Calculated properties

We ran revPBE on CaSrHf2O6 in Amm2 (remark: doubtful: it includes the strain energy of another functional's geometry) and found that its formation energy is -3.1 eV per atom.
When HfNbO4 in P-4m2 (uniaxially strained by +1.5% along [100]) is calculated with PET-OMat-S (machine-learned potential), the energy relative to the unstrained cell is 1.901 meV/atom and the uniaxial stress, positive in tension is 3.507 GPa.
When Cu2ZnSnO4 in P4mm (1.5 GPa) is calculated with r2SCAN+D3(BJ), the density of states within about 0.2 eV of the Fermi level is 0.264 states/eV per atom.
When β-molybdenum disilicide is calculated with PET-MAD-S 1.6 (machine-learned potential), the volume is 13 Å³ per atom. When MoSi2 (I4/mmm) is measured, the volume is 13.42 Å³/atom (diffraction).
We ran GGA-PBEsol on PdFe in Pm-3m (remark: not the ground state; without LO-TO splitting) and found that its highest zone-center phonon frequency is 180 cm⁻¹.
We ran PET-OMat-S (machine-learned potential) on NiAs-type platinum monobismuthide and found that its volume is 24 Å³ per atom. In the lab, it shows a volume of 22.13 Å³/atom (diffraction).
When GaB2P3 in I-4m2 is calculated with MS2, the volume is 14 Å³ per atom.
We ran LDA on SnCdS2 in P4mm (0.5 GPa) (remark: doubtful) and found that its density of states within about 0.2 eV of the Fermi level is 0.246 states/eV per atom.
We ran r²SCAN on β-molybdenum digermanide in I4/mmm ((001) biaxial strain, ε = +1%) and found that its volume is 15 Å³ per atom. Experiment gives unstrained MoGe2 (Pnma) a volume of 15.65 Å³/atom (diffraction).
When W4S7Se in P3m1 is calculated with GFN1-xTB (tight binding) (remark: doubtful: it relaxed to a cell whose proportions differ from the given one's by over 8%), the hole mass (harmonic mean over directions) is 0.754 m_e.
When LiV2O5 in Pnma is calculated with optB88-vdW, the largest spin moment on one atom is 0.847 μB.
We ran GGA-PBEsol on Ta3AlC2 in P6_3/mmc ((0001) biaxial strain, ε = +1%) and found that its density of states within about 0.4 eV of the Fermi level is 0.226 states/eV per atom, its energy relative to the unstrained cell is 4.008 meV/atom and its mean in-plane stress, positive in tension is 4.728 GPa.